Computed values

[HSE06] Ti5W [P4/mmm]: volume = 17.0 Å³/atom
[HSE06] Cd2Hg2SSe3 [P3m1]: volume = 28.4 Å³/atom
[AM05] Hf2NbBi [P4/mmm]: volume = 21.1 Å³/atom
[PET-OMAD-S (machine-learned potential)] alpha-osmium tetraphosphide: volume = 15.3 Å³/atom
[MS0] Ba2AuIn3 [Cm]: volume = 30.5 Å³/atom
[mBEEF] potassium calcium iodide (KCaI3) [Cmcm]: volume = 42.4 Å³/atom
[TM] VRh [Cmcm]: volume = 13.5 Å³/atom [lab value: VRh (P4/mmm): volume = 13.58 Å³/atom (diffraction)]
[MS-PBEl] Au2CrO2 [P-3m1], +0.5% (0001) biaxial strain: volume = 13.2 Å³/atom
[r2SCAN+D3(BJ)] H2InIBr4 [P1]: volume = 30.5 Å³/atom
[PET-OMAD-S (machine-learned potential)] CuGa3Sb2Te2 [P-4m2]: volume = 27.7 Å³/atom
[PBEsol+D3] Rb2SCl4IBr [I4mm]: volume = 28.3 Å³/atom
[MS0] WNi3Ga2 [P4/mmm]: volume = 12.1 Å³/atom
[PET-OMat-S (machine-learned potential)] BaSrSc4In2Ga2 [Amm2]: volume = 28.4 Å³/atom
[HISS] Sc4TiVNi6 [C2/m], at 5 GPa: volume = 14.2 Å³/atom
[PBEsol] Sc3PdN [I4/mcm]: volume = 16.2 Å³/atom
[PET-OMAD-S (machine-learned potential)] MgLi2SnSe4 [I-4]: volume = 25.4 Å³/atom
[r2SCAN+D3(BJ)] SbSe2 [C2/m]: volume = 28.3 Å³/atom
[PET-OMAD-S (machine-learned potential)] Sc2YN3 [P21/m]: volume = 12.2 Å³/atom
[r2SCAN] Cu2ZnGeTe4 [I-4]: volume = 27.2 Å³/atom
[rigid-ion Morse (force field)] ordered Mg0.75Zn0.25O [Pm-3m], uniaxial strain ε = -4.5% along [111]: volume = 9.2 Å³/atom
[Stillinger-Weber (force field)] Zn3CdSSe2Te [P1]: volume = 24.7 Å³/atom
[PET-OMAD-S (machine-learned potential)] rock-salt strontium sulphide [Fm-3m]: volume = 26.6 Å³/atom [lab value: volume = 27.14 Å³/atom (diffraction)]
[HSE06] molybdenum (Mo) [Fd-3m]: volume = 16.0 Å³/atom [lab value: Mo (Im-3m): volume = 15.57 Å³/atom (diffraction)]
[PET-MAD-S 1.6 (machine-learned potential)] Li2ZnCl2Br2 [Cmmm]: volume = 20.9 Å³/atom